First-principles data

Q: What does N12 give for CdSc₂S₄ in P4̄2m, tetragonal (remark: without LO-TO splitting)?
A: The highest phonon wavenumber at q = 0 (without LO–TO splitting) is 348 1/cm.

Q: What does r2SCAN give for scheelite-type scandium orthovanadate (-2% biaxial strain in the (110) plane) (remark: without LO-TO splitting)?
A: The highest phonon wavenumber at q = 0 (without LO–TO splitting) is 861 1/cm.
Experiment gives unstrained ScVO4 (I41/a) a highest zone-centre phonon of 826.1 cm⁻¹ (powder, Raman).

Q: What does HSE06 give for Ti₂TaAl₃ in Cmmm, orthorhombic (remark: without LO-TO splitting)?
A: The highest phonon wavenumber at q = 0 (without LO–TO splitting) is 326 1/cm.

Q: What does PBEsol give for B₂PBi in R3m, rhombohedral (remark: without LO-TO splitting)?
A: The highest phonon wavenumber at q = 0 (without LO–TO splitting) is 758 1/cm.

Q: What does r2SCAN+D3(BJ) give for beta-SrBr2 in Fm-3m (remark: without LO-TO splitting)?
A: The highest phonon wavenumber at q = 0 (without LO–TO splitting) is 119 1/cm.

Task: estimate the PBEsol+D3(BJ) result for LuSbCl₆ in C2, monoclinic (remark: without LO-TO splitting).
Answer: highest phonon wavenumber at q = 0 (without LO–TO splitting) 269 1/cm

Q: What does PBEsol give for Ti₃AuN₂ in P6₃/mmc, hexagonal (remark: without LO-TO splitting)?
A: The highest phonon wavenumber at q = 0 (without LO–TO splitting) is 591 1/cm.

Task: estimate the r2SCAN result for rubidium hydrogen sulfide in P2₁/m, monoclinic (+1.5% biaxial strain in the (010) plane) (remark: without LO-TO splitting).
Answer: highest phonon wavenumber at q = 0 (without LO–TO splitting) 2657 1/cm

Q: What does PBEsol give for Nb₅Ga in P2/m, monoclinic (remark: doubtful: it relaxed to a cell whose proportions differ from the given one's by over 8%; without LO-TO splitting)?
A: The highest phonon wavenumber at q = 0 (without LO–TO splitting) is 242 1/cm.

Q: What does PET-OMat-S (machine-learned potential) give for NbRu₂RhAl₂ in P4mm, tetragonal (remark: without LO-TO splitting)?
A: The highest phonon wavenumber at q = 0 (without LO–TO splitting) is 375 1/cm.

Q: What does PBEsol give for SnSeTe in C2/m (on the lattice of PtSeTe) (remark: without LO-TO splitting)?
A: The highest phonon wavenumber at q = 0 (without LO–TO splitting) is 215 1/cm.

Task: estimate the r2SCAN result for KYSe₂ in R3m, rhombohedral (remark: without LO-TO splitting).
Answer: highest phonon wavenumber at q = 0 (without LO–TO splitting) 218 1/cm

Task: estimate the PBEsol result for KCaBiI₆ in P312, trigonal (+0.8% biaxial strain in the (0001) plane) (remark: without LO-TO splitting).
Answer: highest phonon wavenumber at q = 0 (without LO–TO splitting) 179 1/cm

Q: What does rVV10 give for ZrPtSSe₃ in P3m1, trigonal (+2.25% biaxial strain in the (0001) plane) (remark: without LO-TO splitting)?
A: The highest phonon wavenumber at q = 0 (without LO–TO splitting) is 276 1/cm.

Q: What does PBEsol give for SrAg₂Se₂ in I4/mmm, tetragonal (remark: without LO-TO splitting)?
A: The highest phonon wavenumber at q = 0 (without LO–TO splitting) is 170 1/cm.

Task: estimate the HSE06 result for calcium indium oxide in Fd3̄m, cubic (-3.6% biaxial strain in the (001) plane, other dimensions held) (remark: without LO-TO splitting).
Answer: highest phonon wavenumber at q = 0 (without LO–TO splitting) 661 1/cm

Task: estimate the PET-OMAD-S (machine-learned potential) result for CaPN in P2₁/m, monoclinic (on the lattice of CaAsN) (remark: without LO-TO splitting).
Answer: highest phonon wavenumber at q = 0 (without LO–TO splitting) 891 1/cm

Q: What does PBEsol give for PbGe4C in P3m1 (remark: without LO-TO splitting)?
A: The highest phonon wavenumber at q = 0 (without LO–TO splitting) is 610 1/cm.

Task: estimate the r2SCAN result for TaVGa in Imma, orthorhombic (-0.5% biaxial strain in the (100) plane) (remark: without LO-TO splitting).
Answer: highest phonon wavenumber at q = 0 (without LO–TO splitting) 412 1/cm

Q: What does r2SCAN give for In₃AlAs₄ in R3m, rhombohedral (+2.4% uniaxial strain along [11-20]) (remark: without LO-TO splitting)?
A: The highest phonon wavenumber at q = 0 (without LO–TO splitting) is 356 1/cm.

Q: What does PET-OMat-S (machine-learned potential) give for NaTlInNbTe4 in I222 (remark: without LO-TO splitting)?
A: The highest phonon wavenumber at q = 0 (without LO–TO splitting) is 255 1/cm.

Q: What does r2SCAN give for Li₂AgAuZrS₄ in I222, orthorhombic (remark: without LO-TO splitting)?
A: The highest phonon wavenumber at q = 0 (without LO–TO splitting) is 384 1/cm.

Q: What does PET-OMat-S (machine-learned potential) give for ZrNiGe in P6₃mc, hexagonal (remark: without LO-TO splitting)?
A: The highest phonon wavenumber at q = 0 (without LO–TO splitting) is 251 1/cm.

Q: What does SevenNet-l3i5 (machine-learned potential) give for LiGdPtGe₂ in I4̄m2, tetragonal (remark: without LO-TO splitting)?
A: The highest phonon wavenumber at q = 0 (without LO–TO splitting) is 372 1/cm.

Task: estimate the PBEsol result for 15R-carborundum (+0.8% uniaxial strain along [11-20]) (remark: without LO-TO splitting).
Answer: highest phonon wavenumber at q = 0 (without LO–TO splitting) 920 1/cm
Measurements on unstrained SiC (15R, R3m) find a highest zone-centre phonon of 965 cm⁻¹ (Raman).

Q: What does PET-OMAD-S (machine-learned potential) give for TiTa₂C₂ in Immm, orthorhombic (remark: without LO-TO splitting)?
A: The highest phonon wavenumber at q = 0 (without LO–TO splitting) is 684 1/cm.

Task: estimate the HSE06+D3 result for TiAs2S6 in R3 (remark: without LO-TO splitting).
Answer: highest phonon wavenumber at q = 0 (without LO–TO splitting) 428 1/cm

Q: What does PBEsol give for CaScGa in P6₃/mmc, hexagonal (remark: without LO-TO splitting)?
A: The highest phonon wavenumber at q = 0 (without LO–TO splitting) is 265 1/cm.

Q: What does PBEsol give for PbSi5 in C2/m (+2.4% biaxial strain in the (001) plane) (remark: without LO-TO splitting)?
A: The highest phonon wavenumber at q = 0 (without LO–TO splitting) is 476 1/cm.

Task: estimate the HSE06 result for CrB-type ScSi in Cmcm (remark: without LO-TO splitting).
Answer: highest phonon wavenumber at q = 0 (without LO–TO splitting) 401 1/cm

Q: What does r2SCAN+D3(BJ)-ATM give for SrZrAs₂O₈ in C2/m, monoclinic (remark: without LO-TO splitting)?
A: The highest phonon wavenumber at q = 0 (without LO–TO splitting) is 949 1/cm.

Task: estimate the r2SCAN result for Ag2HgGeSe2Te2 in Fmm2 (remark: without LO-TO splitting).
Answer: highest phonon wavenumber at q = 0 (without LO–TO splitting) 241 1/cm